DFT results

Task: estimate the PBE result for NbTa2C3 [#164].
Answer: crystallographic density D_x 12.08 g cm⁻³, average distance from each atom to its closest neighbor 2.233 Å, length of lattice vector a 3.167 Å, cell length c 7.765 Å and Nb-site bond length averaged over the 6 nearest neighbours 2.250 Å

Q: What does PET-OMat-S (machine-learned potential) give for Cu2GeTe3 [Cc]?
A: The volume is 27.6 A^3/atom.

Task: estimate the PBE+D3 result for a freestanding sheet of Ge2CO2 (biaxially strained in plane by +1.5%).
Answer: theoretical E_gap 1.59 eV

Q: What does PBE give for Sn2HfPb3O9 [#65]?
A: The electron band mass is 0.37 m_e.

Q: What does PBE+D3(BJ) give for As [#12]?
A: The bulk modulus is 87 GPa.
When As (R-3m) is measured, the bulk modulus is 41.2 GPa (single crystal, single-crystal X-ray diffraction in helium at room temperature).

Task: estimate the HSE06 result for CrBr2 [#2].
Answer: highest spin magnetic moment among all atomic sites 3.725 μB

Q: What does PBE give for rock-salt ZrS?
A: The theoretical E_gap is 0.00 eV.
Measurements on it find a band gap of 0 eV (NaCl type, a metal, no gap).

Q: What does PBEsol give for CuPt-ordered AlGaAs2 (P = 2 GPa)?
A: The lowest zone-center optical phonon frequency (negative if imaginary) is 59.93 1/cm.

Task: estimate the PBE result for chalcopyrite MgSiN2 (P = 7.5 GPa) (remark: without LO-TO splitting).
Answer: ω_max(Γ) 885 1/cm
Experiment gives MgSiN2 (wurtzite-derived orthorhombic, Pna21) at ambient pressure a highest zone-centre phonon of 1026 cm⁻¹ (powder, Raman).

Task: estimate the PBE result for TiSrO3 [#160] (under biaxial strain of +2.25% in the (11-20) plane, other dimensions fixed) (remark: doubtful: the cells may differ in a second way, such as a distortion that only some of them made, so their differences needn't come from the stated change).
Answer: theoretical direct band gap 2.940 eV
In the lab, unstrained TiSrO3 (cubic perovskite, Pm-3m) shows a smallest direct gap of 3.75 eV.

Task: estimate the PBE result for TaBiO4 [#36] (uniaxial [100] strain of -0.75%).
Answer: electron band mass 0.82 m_e

Task: estimate the PBE result for GaIn3O6 [#146] (+3.38% shear, axes [0001] and [11-20]).
Answer: strain energy per atom 2.589 meV per atom and τ 1.954 GPa

Q: What does HSE06 give for AlGa2As3 [#156] (under biaxial strain of -2.4% in the (10-10) plane, other dimensions fixed)?
A: The theoretical E_gap is 1.60 eV.

Task: estimate the LAK result for TiPbSr2O6 [#99] (remark: doubtful: it includes the strain energy of another functional's geometry).
Answer: enthalpy of formation -2.65 eV/atom

Task: estimate the PBEsol result for Ti2ZrHfO8 [#25] (uniaxial [001] strain of +2.4%).
Answer: volume 12.8 A^3/atom

Q: What does LDA give for CeCsO2 [#123] (uniaxial [001] strain of +1%)?
A: The length of lattice vector a is 4.374 Å, the cell length c is 4.477 Å, the crystallographic density D_x is 5.913 g cm⁻³, the average distance from each atom to its closest neighbor is 2.423 Å, the shortest Ce–X distance (X in the first shell) is 2.187 Å and the maximum distance from Ce to its first-shell neighbors is 2.187 Å.

Q: What does WC give for a freestanding sheet of Bi2Te2Se (in the unit cell of Bi2Te2S)?
A: The theoretical E_gap is 1.02 eV.

Q: What does PBE give for Ta2LiKO6 [#25] (uniaxial [010] strain of +1.6%)?
A: The strain energy per atom is 3.033 meV per atom and the uniaxial stress (tension positive) is 4.869 GPa.

Task: estimate the MACE-MPA-0 (machine-learned potential) result for Ge3C [P3m1] (at 8 GPa).
Answer: volume 15.8 A^3/atom

Task: estimate the rigid-ion Morse (force field) result for TiO2 [#180].
Answer: volume 19.2 A^3/atom
In experiments on TiO2 (P42/mnm), the volume is 10.41 Å³/atom (diffraction).

Task: estimate the PBE+U result for TlV4O10 [#12].
Answer: net magnetization 0.07 μB/atom

Q: What does SCAN give for Nb2PbCaO6 [#123] (remark: doubtful: it includes the strain energy of another functional's geometry)?
A: The enthalpy of formation is -2.52 eV/atom.

Q: What does PBEsol give for vacancy-ordered double perovskite TiK2Cl6 (remark: doubtful)?
A: The electron band mass is 2.07 m_e.

Task: estimate the PBEsol result for Zn3Cd2MgSe6 [#157] (uniaxial [1-100] strain of +2.4%).
Answer: electron band mass 0.10 m_e

Q: What does PBE give for Pt4GeSi3 [Pm] (-2.4% biaxial strain in the (100) plane)?
A: The volume is 15.4 A^3/atom.

Task: estimate the vdW-DF-C09 result for CdKCsSe2 [#115].
Answer: bulk modulus 27 GPa

Task: estimate the PBE result for AlScN2 [#8] ((010) plane strained biaxially by -1%).
Answer: theoretical E_gap 3.22 eV

Q: What does PW91 give for Zr4Se3S [#221]?
A: The volume is 19.9 A^3/atom.

Q: What does SevenNet-0+D3(BJ) (machine-learned potential) give for In3ScO6 [#164]?
A: The G_H is 47.54 GPa, the VRH-averaged elastic modulus E is 129.4 GPa, the C11 is 236.8 GPa, the C12 is 166.4 GPa, the C13 is 101.5 GPa and the C33 is 208.0 GPa.

Task: estimate the PBE+D3(BJ) result for AlGaSeS [#156] ((0001) plane strained biaxially by -1.2%).
Answer: strain component in the direction normal to (0001) 0.619 %

Q: What does MACE-MPA-0 (machine-learned potential) give for FePb2SbO6 [P4/mmm] (at 4 GPa)?
A: The volume is 13.0 A^3/atom.

Q: What does LDA give for SnCdS2 [#99]?
A: The theoretical E_gap is 0.00 eV.